Crystal  Symmetry  Case  Theory  Remark  Result  experiment
Na₂SiMoN₄  I-4  (001) plane strained biaxially by +1.5%  HSE06 hybrid DFT  -  a-axis lattice constant 5.246 Å; cell parameter along the c axis 7.951 Å; crystal density 3.430 g cm⁻³; average nearest-neighbour interatomic distance 1.948 Å; minimum first-shell coordination distance d_min of Mo 1.837 Å; longest Mo–X distance (X = first-shell neighbor) 1.837 Å  -
YInAl₂N₄  C2/m  -  r2SCAN meta-GGA  -  mean bond length between the Y site and its 6 nearest neighbours 2.351 Å  -
LuScMn₄C₄  F222  (001) plane strained biaxially by +3.6%  r2SCAN meta-GGA  -  longest C–X distance (X = first-shell neighbor) 2.053 Å; strain component in the direction normal to (001) -3.458 %  -
AuIn3Sb2Te2  P-4m2  -  DFT (PBEsol)  without LO-TO splitting  highest optical phonon frequency at Γ 177 cm^-1  -
RbB₂VO₆  Pmn2₁  -  PBE+U  -  V/N 14 Å³/atom  -
NbNiNO  P4/nmm  -  DFT (PBEsol)  without LO-TO splitting  highest optical phonon frequency at Γ 700 cm^-1  -
Ag2GeSTe2  Cmc21  -1.6% uniaxial strain along [100]  r2SCAN meta-GGA  doubtful: the gap is so narrow that the bands may be crossed or inverted  computed energy band gap 0.1 eV  -
tetragonal perovskite BaTiO₃  -  +3.6% [100]/[001] shear strain  DFT (PBEsol)  -  median energy of optical excitations 6.371 eV; E(ε) − E(0) 4.835 meV per atom; tangential stress 3.798 GPa  -
MnRhCoAl  P-43m  -  HSE06 hybrid DFT  -  computed energy band gap 0.0 eV  -
LaAu2CuGa2  P-3m1  -  DFT (PBEsol)  -  V/N 19 Å³/atom  -
Ti4AlN3  P63/mmc  +1% biaxial strain in the (10-10) plane  r2SCAN meta-GGA  -  E(ε) − E(0) 3.090 meV per atom; average in-plane stress (tensile positive) 4.383 GPa  -
Mn₅Fe  Amm2  -  DFT (PBEsol)  -  V/N 10 Å³/atom  -
Mo₂IrO₆  P-3m1  under 10 GPa pressure  OFR2  not the ground state  computed energy band gap 0.0 eV  -
LaSnSbO6  P-31c  -  LAK  -  computed energy band gap 4.3 eV  -
W₂Si  P-31m  (0001) plane strained biaxially by -1%  r2SCAN meta-GGA  -  density of states within about 0.2 eV of the Fermi energy 0.391 states/eV per atom; E(ε) − E(0) 2.171 meV per atom; average in-plane stress (tensile positive) -1.709 GPa  -
GaTaO₄  P1  -  DFT (PBEsol)  -  computed energy band gap 2.9 eV  GaTaO4 (P2/c): band gap 4.61 eV (powder, diffuse reflectance)